revTPSS predicts that ZrPdS4 (P2/m, #10) (remark: doubtful: it includes the strain energy of another functional's geometry) has a ΔHf of -0.8 eV per atom.
PET-OMat-S (machine-learned potential) gives Fe2Si (P-3m1, #164) a ΔHf of -0.4 eV per atom. In experiments on Fe2Si (phase not stated), the formation enthalpy is -77.9 kJ/mol.
PBE predicts that CuTi (Cmcm, #63) (remark: doubtful: it includes the strain energy of another functional's geometry) has a ΔHf of 0.0 eV per atom. Experiment gives CuTi (P4/nmm) a formation enthalpy of -22.25 kJ/mol (calorimetry).
PBE+D3(BJ) predicts that W2Mo2S3Se5 (P3m1, #156) has a ΔHf of -0.7 eV per atom.
PET-OMAD-S (machine-learned potential) gives HgMgSnSe2S2 (C2, #5) a ΔHf of -0.6 eV per atom.
PBEsol predicts that GaAlSeS (P3m1, #156) (remark: doubtful: it includes the strain energy of another functional's geometry) has a ΔHf of -0.7 eV per atom.
PBEsol gives Hg2STe (P-4m2, #115) a ΔHf of -0.1 eV per atom.
r2SCAN predicts that FeB-type TiSi (Pnma, #62) (remark: doubtful: it includes the strain energy of another functional's geometry) has a ΔHf of -0.8 eV per atom. Experiment gives it a formation enthalpy of -159 kJ/mol.